DFT results

- monoclinic CdAl2SnSb4 (Cm): GGA-PBEsol (remark: doubtful) polycrystalline shear modulus in the Voigt-Reuss-Hill approximation 22.25 GPa, Hill-averaged Young's modulus 57.66 GPa, ν_VRH 0.296, longitudinal wave speed c_L in a polycrystal 3.893 km/s, transverse sound velocity v_t of the polycrystalline aggregate 2.097 km/s, Debye temperature derived from elastic moduli 220.3 K
- trigonal HgZnSeTe (P3m1): PBE+D3(BJ) polycrystalline shear modulus in the Voigt-Reuss-Hill approximation 13.58 GPa, Hill-averaged Young's modulus 37.51 GPa, elastic stiffness constant C11 69.54 GPa, elastic stiffness constant C12 44.85 GPa, elastic stiffness constant C13 38.59 GPa, elastic stiffness constant C33 91.72 GPa
- Sb4Te5Se (Pm): PBE+D3(BJ) polycrystalline shear modulus in the Voigt-Reuss-Hill approximation 24.65 GPa, Hill-averaged Young's modulus 60.98 GPa, ν_VRH 0.237
- orthorhombic Sn2SiHfO8 (Pmmm): MACE-MPA-0 (machine-learned potential) polycrystalline shear modulus in the Voigt-Reuss-Hill approximation 95.83 GPa, Hill-averaged Young's modulus 248.0 GPa, highest Γ-point phonon frequency of the simulation cell 837.7 cm^-1
- monoclinic AlIn4As3Sb2 (Cm): PET-MAD-S 1.6 (machine-learned potential) polycrystalline shear modulus in the Voigt-Reuss-Hill approximation 25.43 GPa, Hill-averaged Young's modulus 65.60 GPa, highest Γ-point phonon frequency of the simulation cell 334.1 cm^-1, ΔH_mix relative to In5As3Sb2 (Cm) and Al5As3Sb2 (Cm) 5.334 meV atom⁻¹, ν_VRH 0.290, empirical Vickers hardness estimate 3.840 GPa
- cubic CaTiO3 (Pm-3m): rigid-ion Morse (force field) polycrystalline shear modulus in the Voigt-Reuss-Hill approximation 105.1 GPa, Hill-averaged Young's modulus 263.4 GPa, elastic stiffness constant C11 290.4 GPa, elastic stiffness constant C12 121.8 GPa, elastic stiffness constant C44 121.7 GPa, ν_VRH 0.253 [lab value: CaTiO3 (Pnma): shear modulus 106 GPa (ultrasonic interferometry); CaTiO3 (perovskite, Pnma): Poisson's ratio 0.25]
- tetragonal Mn2Co3Ni3 (P-4m2): PET-OMat-S (machine-learned potential) polycrystalline shear modulus in the Voigt-Reuss-Hill approximation 82.40 GPa, Hill-averaged Young's modulus 204.4 GPa, elastic stiffness constant C11 180.2 GPa, elastic stiffness constant C12 84.94 GPa, elastic stiffness constant C13 114.6 GPa, elastic stiffness constant C33 208.2 GPa
- tetragonal ordered Cd0.5Hg0.5Te (P-4m2): PET-OMAD-S (machine-learned potential) polycrystalline shear modulus in the Voigt-Reuss-Hill approximation 11.15 GPa, Hill-averaged Young's modulus 30.54 GPa, ΔH_mix relative to HgTe (F-43m) and CdTe (F-43m) 3.392 meV atom⁻¹, ν_VRH 0.370, longitudinal wave speed c_L in a polycrystal 2.809 km/s, transverse sound velocity v_t of the polycrystalline aggregate 1.276 km/s
- ZrScAgHg5 (Amm2): MACE-MPA-0 (machine-learned potential) polycrystalline shear modulus in the Voigt-Reuss-Hill approximation 22.07 GPa, Hill-averaged Young's modulus 59.93 GPa, highest Γ-point phonon frequency of the simulation cell 156.9 cm^-1, ΔH_mix relative to ZrScHg6 (P-6m2) and ZrScAg6 (P-6m2) -13.84 meV atom⁻¹, ν_VRH 0.358, longitudinal wave speed c_L in a polycrystal 2.883 km/s
- tetragonal ordered AlSb0.5As0.5 (P-4m2): r²SCAN polycrystalline shear modulus in the Voigt-Reuss-Hill approximation 37.82 GPa, Hill-averaged Young's modulus 94.93 GPa, ΔH_mix relative to AlSb (F-43m) and AlAs (F-43m) 39.81 meV atom⁻¹
- monoclinic InGa2Al3P6 (Cm): GFN1-xTB (tight binding) polycrystalline shear modulus in the Voigt-Reuss-Hill approximation 35.69 GPa, Hill-averaged Young's modulus 91.61 GPa, highest Γ-point phonon frequency of the simulation cell 383.9 cm^-1, ΔH_mix relative to GaAlP2 (R3m) and InAlP2 (R3m) -38.85 meV atom⁻¹
- rhombohedral ScInO3 (R32): r²SCAN polycrystalline shear modulus in the Voigt-Reuss-Hill approximation 75.48 GPa, Hill-averaged Young's modulus 199.2 GPa, elastic stiffness constant C11 308.1 GPa, elastic stiffness constant C12 157.7 GPa, elastic stiffness constant C13 123.0 GPa, elastic stiffness constant C33 248.9 GPa
- monoclinic hafnium tetrachloride (P2/c): PET-OMat-S+D3(BJ) (machine-learned potential) polycrystalline shear modulus in the Voigt-Reuss-Hill approximation 6.05 GPa, Hill-averaged Young's modulus 15.41 GPa
- tetragonal Cs2AgInBr2Cl4 (I4/mmm): MACE-MPA-0 (machine-learned potential) polycrystalline shear modulus in the Voigt-Reuss-Hill approximation 8.40 GPa, Hill-averaged Young's modulus 21.85 GPa, highest Γ-point phonon frequency of the simulation cell 231.8 cm^-1, ν_VRH 0.300, longitudinal wave speed c_L in a polycrystal 2.699 km/s, transverse sound velocity v_t of the polycrystalline aggregate 1.442 km/s
- trigonal Ti2Nb2MnFe7 (P3m1): PET-OMat-S (machine-learned potential) polycrystalline shear modulus in the Voigt-Reuss-Hill approximation 65.65 GPa, Hill-averaged Young's modulus 166.0 GPa, highest Γ-point phonon frequency of the simulation cell 353.3 cm^-1, ΔH_mix relative to TiNbFe4 (P63mc) and TiNbMn4 (P63mc) 2.243 meV atom⁻¹
- cubic BaSrZrSnO6 (F-43m): MACE-MPA-0 (machine-learned potential) polycrystalline shear modulus in the Voigt-Reuss-Hill approximation 84.65 GPa, Hill-averaged Young's modulus 212.3 GPa, ν_VRH 0.254, longitudinal wave speed c_L in a polycrystal 6.531 km/s, transverse sound velocity v_t of the polycrystalline aggregate 3.749 km/s, Debye temperature derived from elastic moduli 506.8 K
- GaAlNP (R3m): GGA-PBE polycrystalline shear modulus in the Voigt-Reuss-Hill approximation 45.37 GPa, Hill-averaged Young's modulus 118.3 GPa, elastic stiffness constant C11 152.2 GPa, elastic stiffness constant C12 71.98 GPa, elastic stiffness constant C13 59.77 GPa, elastic stiffness constant C33 228.2 GPa
- monoclinic YInSi2O7 (C2): MACE-MPA-0 (machine-learned potential) polycrystalline shear modulus in the Voigt-Reuss-Hill approximation 58.54 GPa, Hill-averaged Young's modulus 153.6 GPa, highest Γ-point phonon frequency of the simulation cell 1027 cm^-1, ΔH_mix relative to Y2Si2O7 (C2/m) and In2Si2O7 (C2/m) 8.688 meV atom⁻¹, ν_VRH 0.312, longitudinal wave speed c_L in a polycrystal 7.019 km/s
- cubic Ca3SiO (Pm-3m): GGA-PBEsol (remark: doubtful) polycrystalline shear modulus in the Voigt-Reuss-Hill approximation 55.54 GPa, Hill-averaged Young's modulus 130.9 GPa, elastic stiffness constant C11 141.1 GPa, elastic stiffness constant C12 31.42 GPa, elastic stiffness constant C44 56.02 GPa, ν_VRH 0.179
- Sc6AlInN8 (P2): PET-OMAD-S (machine-learned potential) polycrystalline shear modulus in the Voigt-Reuss-Hill approximation 137.7 GPa, Hill-averaged Young's modulus 337.1 GPa, highest Γ-point phonon frequency of the simulation cell 655.8 cm^-1, ΔH_mix relative to Sc3InN4 (P2/c) and Sc3AlN4 (P2/c) 12.88 meV atom⁻¹, ν_VRH 0.224, longitudinal wave speed c_L in a polycrystal 8.853 km/s
- HfSiN2O (Cm): MACE-MPA-0 (machine-learned potential) polycrystalline shear modulus in the Voigt-Reuss-Hill approximation 58.71 GPa, Hill-averaged Young's modulus 146.3 GPa, highest Γ-point phonon frequency of the simulation cell 875.8 cm^-1, ν_VRH 0.246, longitudinal wave speed c_L in a polycrystal 5.472 km/s, transverse sound velocity v_t of the polycrystalline aggregate 3.177 km/s
- rhombohedral Al3InGa4As8 (R3m): MACE-MPA-0 (machine-learned potential) polycrystalline shear modulus in the Voigt-Reuss-Hill approximation 29.52 GPa, Hill-averaged Young's modulus 77.17 GPa, elastic stiffness constant C11 117.0 GPa, elastic stiffness constant C12 47.42 GPa, elastic stiffness constant C13 36.34 GPa, elastic stiffness constant C33 125.6 GPa
- CuGaPCl (I212121): SevenNet-l3i5+D3(BJ) (machine-learned potential) polycrystalline shear modulus in the Voigt-Reuss-Hill approximation 14.59 GPa, Hill-averaged Young's modulus 39.11 GPa
- monoclinic HfSnS4 (Pc): MACE-MPA-0 (machine-learned potential) polycrystalline shear modulus in the Voigt-Reuss-Hill approximation 31.02 GPa, Hill-averaged Young's modulus 82.03 GPa, ν_VRH 0.322, longitudinal wave speed c_L in a polycrystal 4.544 km/s, transverse sound velocity v_t of the polycrystalline aggregate 2.326 km/s, Debye temperature derived from elastic moduli 283.3 K
- rhombohedral FeCo6 (R-3m): MEAM (force field) polycrystalline shear modulus in the Voigt-Reuss-Hill approximation 87.82 GPa, Hill-averaged Young's modulus 230.1 GPa, elastic stiffness constant C11 320.3 GPa, elastic stiffness constant C12 138.3 GPa, elastic stiffness constant C13 136.9 GPa, elastic stiffness constant C33 357.0 GPa
- rhombohedral TiW4 (R-3m): EAM (force field) polycrystalline shear modulus in the Voigt-Reuss-Hill approximation 126.6 GPa, Hill-averaged Young's modulus 322.9 GPa, elastic stiffness constant C11 422.0 GPa, elastic stiffness constant C12 159.8 GPa, elastic stiffness constant C13 143.6 GPa, elastic stiffness constant C33 417.2 GPa
- NaLi2TlTe3 (P4/mmm): GGA-PBEsol polycrystalline shear modulus in the Voigt-Reuss-Hill approximation 8.67 GPa, Hill-averaged Young's modulus 23.65 GPa, highest Γ-point phonon frequency of the simulation cell 230.3 cm^-1
- trigonal Sr4Li4AlSn3 (P3m1): SevenNet-l3i5 (machine-learned potential) polycrystalline shear modulus in the Voigt-Reuss-Hill approximation 13.96 GPa, Hill-averaged Young's modulus 35.61 GPa, highest Γ-point phonon frequency of the simulation cell 293.2 cm^-1, ΔH_mix relative to SrLiSn (P63/mmc) and SrLiAl (P63/mmc) -6.972 meV atom⁻¹, ν_VRH 0.275, longitudinal wave speed c_L in a polycrystal 3.506 km/s
- orthorhombic FeNiGe2 (Pmn2_1): GGA-PBEsol (remark: doubtful) polycrystalline shear modulus in the Voigt-Reuss-Hill approximation 92.34 GPa, Hill-averaged Young's modulus 236.0 GPa, ν_VRH 0.278, longitudinal wave speed c_L in a polycrystal 5.967 km/s, transverse sound velocity v_t of the polycrystalline aggregate 3.310 km/s, Debye temperature derived from elastic moduli 469.3 K
- orthorhombic K2Na2PCl (Pmn2_1): PET-OMat-S (machine-learned potential) polycrystalline shear modulus in the Voigt-Reuss-Hill approximation 6.70 GPa, Hill-averaged Young's modulus 17.21 GPa, ν_VRH 0.285, longitudinal wave speed c_L in a polycrystal 3.540 km/s, transverse sound velocity v_t of the polycrystalline aggregate 1.941 km/s, Debye temperature derived from elastic moduli 208.1 K
- In2AsP (P3m1): SevenNet-0 (machine-learned potential) polycrystalline shear modulus in the Voigt-Reuss-Hill approximation 23.27 GPa, Hill-averaged Young's modulus 60.63 GPa, elastic stiffness constant C11 87.10 GPa, elastic stiffness constant C12 38.13 GPa, elastic stiffness constant C13 32.63 GPa, elastic stiffness constant C33 81.29 GPa
- rhombohedral ordered Ge1.5Si1.5N4 (R3): GGA-PBEsol polycrystalline shear modulus in the Voigt-Reuss-Hill approximation 121.1 GPa, Hill-averaged Young's modulus 308.8 GPa, elastic stiffness constant C11 423.5 GPa, elastic stiffness constant C12 144.9 GPa